First-principles data

Task: estimate the PW91 result for the (112̄0) CdZnSe₂ surface [P3m1] (8.3 Å thin film).
Answer: ionization potential 5.86 eV

Q: What does DFT (PBEsol) give for Cd₃Se₂Te [P2₁]?
A: The lattice constant a is 4.400 Å, the lattice constant b is 7.186 Å and the lattice constant c is 11.64 Å.

Q: What does DFT (PBE) give for the Vac_Ti[0] defect (site 3 of 4) in TiSiC₂ [P3m1] (supercell of 48 atoms) (remark: doubtful: the moment doesn't fit the electron count, so bands are partly filled on this k-mesh)?
A: The net spin moment of the cell is 1.36 μB and the largest spin moment on one atom is 0.217 μB.

Task: estimate the DFT (PBEsol) result for the (010) surface of PdAuSn8 [C222] (17.6 Å film).
Answer: density of states within about 0.2 eV of the Fermi level 0.469 states/eV per atom

Q: What does PBE+D3(BJ) give for Sn4S5Se3 [Pm]?
A: The formation energy is -0.48 eV/atom.

Q: What does PBE+D3(BJ) give for the S_Mo[0] defect in WMoS₃Te [P3m1] (supercell of 24 atoms) (remark: doubtful: the moment doesn't fit the electron count, so bands are partly filled on this k-mesh)?
A: The net spin moment of the cell is 0.687 μB and the largest spin moment on one atom is 0.116 μB.

As measured, Sb2S3 (Pnma) has a formation enthalpy of -36 kcal/mol, or -0.312 eV/atom (298 K).
Task: estimate the r²SCAN+D3(BJ) result for Sb2S3 [Pnma] (remark: doubtful: it includes the strain energy of another functional's geometry).
Answer: formation energy -0.37 eV/atom

Q: What does DFT (PBE) give for Ni2GeSi [Pmc21] (remark: doubtful: it includes the strain energy of another functional's geometry)?
A: The formation energy is -0.34 eV/atom.

Q: What does PBE+D3(BJ) give for Nb₂Mo₂Se₅Te₃ [Pm]?
A: The density of states within about 0.4 eV of the Fermi level is 0.436 states/eV per atom.

Q: What does vdW-DF give for a neutral Ti vacancy in TiC [R-3m] (under +3% of biaxial strain in the (111) plane, 32-atom cell, C-rich) (remark: doubtful: it includes the strain energy of another functional's geometry)?
A: The formation energy is 6.13 eV.

Task: estimate the MACE-MPA-0 (machine-learned potential) result for the (010) surface of Sc2Pt3Si2 [Pbam] (13.0 Å film).
Answer: surface energy 1.54 J/m2

Task: estimate the PBE0@PBE result for the (100) GeSiN₂O surface [P2₁] (9.7 Å thin film).
Answer: calculated smallest direct gap 5.142 eV

Task: estimate the DFT (r2SCAN) result for GeAs₃ [Im3̄m] (remark: doubtful: it includes the strain energy of another functional's geometry).
Answer: formation energy 0.15 eV/atom

Q: What does DFT (PBE) give for the Ag_Zn defect (site 1 of 2) in Zn₂HfSnO₆ [R3] (x_Ag = 12.5%)?
A: The net spin moment of the cell is 1 μB and the largest spin moment on one atom is 0.357 μB.

Q: What does DFT (PBEsol) give for the (110) chalcopyrite zinc tin arsenide surface [I4̄2d] (10.3 Å thin film)?
A: The electron affinity is 4.61 eV.

Task: estimate the DFT (LDA) result for NiSi2 [Fm-3m].
Answer: density of states within about 0.2 eV of the Fermi level 0.295 states/eV per atom and mean Fermi velocity 6.831 10⁵ m/s

Task: estimate the DFT (PBEsol) result for a (001) film of NiSi (about 11 Å thick, with Pd for the outermost Ni).
Answer: work function 4.57 eV

Q: What does DFT (r2SCAN) give for the (101̄0) wurtzite cadmium selenide surface [P6₃mc] (15.2 Å thin film) (remark: doubtful: it includes the strain energy of another functional's geometry)?
A: The surface energy is 0.32 J/m2.

Q: What does DFT (PBE) give for the Li_Sn[0] defect in LiRuSn₄ [I4/mcm] (vs. pure elements, 24 atoms/cell)?
A: The formation energy is 0.44 eV.

Q: What does DFT (r2SCAN) give for a 2D sheet of BiSb₃Se₃Te₃ [Cm] (layer count 1) (remark: doubtful)?
A: The electron affinity is 4.57 eV.

Q: What does DFT (LDA) give for InAl2As3 [I-4m2]?
A: The formation energy is -0.37 eV/atom.

Task: estimate the DFT (PBE) result for Ba₂CuO₃ [Immm] (remark: doubtful: it includes the strain energy of another functional's geometry).
Answer: formation energy -1.94 eV/atom

Experiment gives Cs2PtC2 (P-3m1) a volume of 28.71 Å³/atom (diffraction).
Q: What does DFT (PBEsol) give for Cs₂PtC₂ [P3̄m1]?
A: The volume is 28.2 Å³/atom.

Task: estimate the TPSS result for ZnCdGa₄O₈ [F4̄3m] (remark: doubtful: it includes the strain energy of another functional's geometry).
Answer: energy of mixing from CdGa2O4 and ZnGa2O4 in the Fd-3m structure 14.19 meV/atom

Q: What does DFT (PBEsol) give for Sc2AlInN4 [Cm]?
A: The electron effective mass is 0.52 m_e.

Task: estimate the DFT (PBE) result for the (0001) CoCu₂ surface [P3̄m1] (19.0 Å thin film).
Answer: magnetic moment 0.53 μB/atom

Task: estimate the DFT (PBEsol) result for the Va_F[0] defect (1-fold site) in Rb₄GaVF₁₂ [P3̄m1] (supercell of 36 atoms) (remark: doubtful: the moment doesn't fit the electron count, so bands are partly filled on this k-mesh).
Answer: net spin moment of the cell 0.683 μB and largest spin moment on one atom 0.594 μB

Task: estimate the MACE-MPA-0 (machine-learned potential) result for TiAlGa₂O₆ [R3].
Answer: shear modulus (Hill average) 80.29 GPa, Young's modulus (Hill average) 210.5 GPa, elastic constant C11 329.1 GPa, elastic constant C12 152.8 GPa, elastic constant C13 115.1 GPa and elastic constant C33 263.4 GPa

Q: What does SevenNet-0 (machine-learned potential) give for InTaS2Se2 [P21/c]?
A: The volume is 22.4 Å³/atom.

Task: estimate the HSE06@PBE result for the (112̄0) Ga₂CS surface [R3m] (7.0 Å thin film).
Answer: ionization potential 5.73 eV

Task: estimate the DFT (PBE) result for a slab model of the (001) surface of MgMnGe (thickness ~13 Å, Ga replacing the outermost Mg atoms).
Answer: largest spin moment on one atom 2.236 μB

Task: estimate the DFT (PBE) result for the (11-20) surface of VWN2 [P-6m2] (5.7 Å film).
Answer: density of states within about 0.2 eV of the Fermi level 0.682 states/eV per atom